Simulation summary

Pt3Cu4 (R3m), -1% biaxial strain in the (0001) plane by r²SCAN -> D(E) averaged from about 0.2 eV below to about 0.2 eV above EF 0.430 states/eV per atom, elastic strain energy 3.323 meV/atom, ⟨σ∥⟩ (tension positive) -4.101 GPa
Sn4SSe6Te (P3m1) by r2SCAN+D3(BJ) -> lattice parameter a 3.833 Å, length of lattice vector c 25.08 Å, calculated density 5.767 g/cm^3, average nearest-neighbor distance ⟨dNN⟩ 2.715 Å, shortest S nearest-neighbour distance 2.627 Å, longest S bond length in the first coordination shell 2.627 Å
Sc3SnO (Pm-3m) by r²SCAN -> heat of formation -1.6 eV/atom
NiRuF6 (P312), uniaxially strained by -2% along [1-100] by r²SCAN -> calculated VBM–CBM gap 0.0 eV
Cd2Zn4Se3Te3 (P3m1) by PBEsol -> volume 27 Å³/atom
Cd5S2Se3 (I4/mmm), uniaxially strained by -2.4% along [001] by HSE06 -> calculated smallest direct gap 1.335 eV
B2 CoFe (Pm-3m), +4.5% (110) biaxial strain, out-of-plane dimension fixed by PBEsol+DMFT -> calculated VBM–CBM gap 0.0 eV; vs expt.: unstrained CoFe (phase not stated): band gap 0 eV (metallic, no gap)
BaAg2SiO3Se (Cmm2), (100)-plane biaxial strain: +1% by r²SCAN -> volume 18 Å³/atom
W (Pm-3n), uniaxially strained by -2% along [111] by r²SCAN -> volume 16 Å³/atom; vs expt.: unstrained W (Pm-3n): volume 16.42 Å³/atom (diffraction)
CsCaBiBr6 (P-31c) by HSE06 -> calculated density 3.613 g/cm^3, average nearest-neighbor distance ⟨dNN⟩ 2.967 Å, lattice parameter a 7.533 Å, length of lattice vector c 16.11 Å
InAl3As3Sb (Amm2) by SevenNet-l3i5 (machine-learned potential) -> heat of formation -0.3 eV/atom
AuNCO (Cmcm), P = 8 GPa by r2SCAN+D3(BJ) -> calculated VBM–CBM gap 1.0 eV
BaNi3 (R-3m), (0001)-plane biaxial strain: -3% by TM -> D(E) averaged from about 0.2 eV below to about 0.2 eV above EF 0.856 states/eV per atom, avg. Fermi velocity vF 2.954 10⁵ m/s
YFeB (P4/nmm), (001)-plane biaxial strain: +2% by LDA (remark: doubtful) -> maximum spin magnetic moment on a single atom 0.000 μB
1T-PdSe2, uniaxially strained by -1.2% along [0001] by MACE-MPA-0 (machine-learned potential) -> volume 20 Å³/atom; vs expt.: unstrained PdSe2 (Pbca): volume 21.20 Å³/atom (diffraction)
MnFe6 (C2/m) by MEAM (force field) (remark: not the ground state) -> volume 12 Å³/atom